DFT results

Compound; Space group; Case; Functional; Remark; Result; measured
orthorhombic silicon disulfide; -; -; HSE06+D3; -; volume 26.1 Å³/atom; volume 24.65 Å³/atom (diffraction)
orthorhombic TaVC₂; Pmmn, #59; -; PET-OMAD-S (machine-learned potential); -; "shear modulus (Hill average) 168.1 GPa; Young's modulus (Hill average) 422.4 GPa; Poisson's ratio (Hill average) 0.257; longitudinal speed of sound in a polycrystal 6.929 km/s; transverse speed of sound in a polycrystal 3.964 km/s; elastic Debye temperature 610.0 K"; -
hexagonal Ti₂CuPdGa₂; P6̄m2, #187; -; GGA-PBEsol; -; formation energy -0.52 eV/atom; -
orthorhombic AgCu₂Al; Pmm2, #25; -; GGA-PBEsol; -; "Poisson's ratio (Hill average) 0.381; longitudinal speed of sound in a polycrystal 4.740 km/s; transverse speed of sound in a polycrystal 2.078 km/s; elastic Debye temperature 293.6 K"; -
rhombohedral NaLi₂BiBr₆; R3̄, #148; +0.75% (0001) biaxial strain; GGA-PBEsol; without LO-TO splitting; highest zone-center phonon 257 cm-1; -
triclinic TlVOBr₃Cl; P1, #1; -; r2SCAN+rVV10; without LO-TO splitting; highest zone-center phonon 931 cm-1; -
tetragonal ZrRh₂Cu; P4/mmm, #123; -; SCAN; doubtful: it includes the strain energy of another functional's geometry; formation energy -0.67 eV/atom; -
Pd2In3; P-3m1; -1.6% biaxial strain in the (0001) plane; SCAN; -; volume 19.3 Å³/atom; -
MgZnO2; P3m1; +1.5% uniaxial strain along [0001]; vdW-DF-cx; -; "energy relative to the unstrained cell 0.839 meV/atom; uniaxial stress, positive in tension 1.626 GPa"; -
tetragonal Al₂ScSn; P4/mmm, #123; -; WC+SOC; doubtful; mean Fermi velocity 5.684 10⁵ m/s; -
rhombohedral InGa₅Sb₆; R3, #146; -1% (0001) biaxial strain; r²SCAN; -; "lattice constant a 7.494 Å; lattice constant c 21.71 Å; density 5.634 g/cm³; mean distance to the nearest neighbour 2.650 Å; shortest distance from In to its first shell of neighbours 2.785 Å; longest distance from In to its first shell of neighbours 2.800 Å"; -
monoclinic KAgCdSe₂; P2/c, #13; -; r2SCAN+D4; -; hole mass (harmonic mean over directions) 0.878 m_e; -
rhombohedral MgHfN₂; R3̄m, #166; -; M06; -; computed smallest direct gap 4.323 eV; -
α-diplatinum silicide; -; -2.4% (100) biaxial strain; PET-OMAD-S (machine-learned potential); without LO-TO splitting; highest zone-center phonon 378 cm-1; -
monoclinic LiRuO₃; P2₁/m, #11; -; MACE-MPA-0 (machine-learned potential); "doubtful: it relaxed to a cell whose proportions differ from the given one's by over 8%; without LO-TO splitting"; highest zone-center phonon 733 cm-1; -
monoclinic NaBaAgSnTe₂S₂; C2, #5; -; rev-vdW-DF2; -; volume 29.5 Å³/atom; -
tetragonal ZrMoIr₆; P4/mmm, #123; -; PET-MAD-S 1.6 (machine-learned potential); without LO-TO splitting; highest zone-center phonon 225 cm-1; -
Ta3WCo2; Fmm2; -; GGA-PBEsol; -; computed band gap 0.00 eV; -
TiAl3N4; Pm-3m; -; r²SCAN; -; "longitudinal speed of sound in a polycrystal 11.28 km/s; transverse speed of sound in a polycrystal 6.968 km/s; elastic Debye temperature 1114 K"; -
rhombohedral IrAlF₆; R3̄, #148; -; HISS; -; lowest optical phonon at the zone centre (negative if imaginary) 140.8 cm⁻¹; -
tetragonal TaF₄ (tantalum tetrafluoride); I4/mmm, #139; -1% (001) biaxial strain; rVV10; without LO-TO splitting; highest zone-center phonon 578 cm-1; -
rhombohedral YInSSe; R3m, #160; -; MACE-MPA-0 (machine-learned potential); -; formation energy -1.35 eV/atom; -
Sn3Si5; R3m; on the lattice of Ge3Si5; MGGAC; -; density of states within about 0.2 eV of the Fermi level 0.169 states/eV per atom; -
chalcopyrite lithium indium telluride; I4̄2d, #122; -; r²SCAN; -; "lattice constant a 6.492 Å; lattice constant c 12.67 Å; density 4.688 g/cm³; mean distance to the nearest neighbour 2.779 Å; shortest distance from In to its first shell of neighbours 2.808 Å; longest distance from In to its first shell of neighbours 2.808 Å"; a = 6.398, c = 12.46 Å (chalcopyrite), density 4.87 g/cm³ (tetragonal)